Zn2BiBr in R3m
functional: PBE+D3(BJ)
computed band gap E_g: 0.0 eV

NbWS4 in P-3m1
functional: GFN1-xTB (tight binding)
remark: doubtful: it relaxed to a cell whose proportions differ from the given one's by over 8%
volume per atom: 17 Å^3/atom

shandite-type Co3InSnS2, +2.25% [11-20]/[0001] shear strain
functional: HSE06
remark: doubtful: the step to a band edge, which was taken from another method's bands, may not hold here
computed smallest direct gap: 0.904 eV

ordered In0.5Ga0.5P0.5Sb0.5 in Cm
functional: rVV10
remark: doubtful
mean density of states in a window of roughly ±0.2 eV centred on E_F: 0.099 states/eV per atom

In5Al2As5Sb2 in R3m
functional: r2SCAN
volume per atom: 29 Å^3/atom

PtAuSn2 in P-3m1
functional: r2SCAN
mean density of states in a window of roughly ±0.2 eV centred on E_F: 0.410 states/eV per atom
average Fermi velocity: 8.158 10⁵ m/s

PtAgCuGa in Pmmm
functional: SevenNet-l3i5 (machine-learned potential)
lowest ω_opt(Γ) (< 0 if imaginary): 66.58 cm-1

ordered Sn0.5Ge0.5Se2 in I-4
functional: PBE
volume per atom: 32 Å^3/atom

AgFeC2O6 in R-3, -1% [0001] uniaxial strain
functional: PBE
remark: not the ground state
lowest ω_opt(Γ) (< 0 if imaginary): 95.01 cm-1

Si8C7Ge in Pm, under biaxial strain of +2% in the (100) plane, other dimensions fixed
functional: PBE+D3
mean density of states in a window of roughly ±0.4 eV centred on E_F: 0.078 states/eV per atom

Pt4Tl2Bi3Br3, sheet, on the lattice of Pt4Tl2Bi3I3
functional: RPBE
remark: doubtful
electron affinity χ: 3.6 eV

aluminum telluride (Al2Te3) in R3
functional: BLYP
remark: doubtful
m_h* (harmonic average over directions): 0.500 m_0

InGaAlSb3 in Imm2, (100) plane strained biaxially by +1%
functional: PBEsol
longest Al–X distance (X = first-shell neighbor): 2.690 Å
strain component in the direction normal to (100): -0.615 %

TiTaRu2 in Fm-3m
functional: LDA+SOC
average Fermi velocity: 3.224 10⁵ m/s

HgMn2SSe2 in Imm2, constrained to the HgZn2SSe2 lattice
functional: PBE
magnetization M: 1.7 μ_B/atom

K2S2O4ClF in Pm, -3% [100] uniaxial strain
functional: PBEsol
volume per atom: 20 Å^3/atom

ordered Mg0.25Cd0.25Zn0.5Te in Cm
functional: GLLB-SC
conduction-band effective mass: 0.13 m_0

ordered In0.75Ga0.25S, two-dimensional crystal, constrained to the In3GaSe4 lattice
functional: HSE06@PBE
computed smallest direct gap: 2.116 eV

ordered GaTe0.5Se0.5 in P3m1, at 2 gigapascals
functional: HSE06@PBE
computed smallest direct gap: 0.949 eV
experiment: GaTe0.5Se0.5 (alloy, monoclinic, C2/m): band gap = 1.8 eV (nanostructure, photoluminescence)

TiNbC2 in P4/mmm
functional: PBEsol
Debye temperature derived from elastic moduli: 872.3 K

Co3NiSi8 in Cmmm, +1% biaxial strain in the (001) plane, other dimensions held
functional: PET-MAD-S 1.6 (machine-learned potential)
strain energy E_s: 2.840 meV atom⁻¹
average in-plane stress (σ_xx + σ_yy)/2 (tensile > 0): 3.559 GPa

LaTeCl in P4/nmm
functional: SCAN
m_h* (harmonic average over directions): 0.471 m_0

indium antimonide (InSb)
functional: PBEsol
remark: without LO-TO splitting
maximum zone-center phonon frequency (no LO-TO splitting): 175 cm-1
experiment: highest zone-centre phonon = 179.6 cm⁻¹ (zincblende, 300 K, polarized micro-Raman)

HfRu3AlN3 in P-6m2
functional: PET-OMAD-S (machine-learned potential)
lowest ω_opt(Γ) (< 0 if imaginary): -74.75 cm-1